Computed values

## ZnV3N2 (space group P6_3/mmc), keeping the Ti3ZnN2 lattice
DFT (PBEsol) results
computed band gap: 0.00 eV

## SnCoCuSe4 (space group Imma), keeping the CuCoSnS4 lattice
HSE06 hybrid DFT results
computed band gap: 0.67 eV

## RuF2I2 (space group Cmmm)
rVV10 results
remark: not the ground state
computed band gap: 0.00 eV

## famatinite-type In3GaAs4 (space group I-42m)
HSE06 hybrid DFT results
computed band gap: 0.55 eV
lab value: In3GaAs4 (alloy, F-43m): band gap = 0.57 eV (13 K, photoluminescence)

## InGa6Sb7 (space group R3m)
HSE06 hybrid DFT results
computed band gap: 0.44 eV

## Ta3NbFe4Co4Ga4 (space group P-43m), at 6 GPa
PBEsol+DMFT results
computed band gap: 0.00 eV

## Ti2PbBaO6 (space group Amm2)
PBEsol+U results
computed band gap: 2.16 eV

## Sc3SbIn2F14 (space group Imm2)
HSE06 hybrid DFT results
computed band gap: 5.02 eV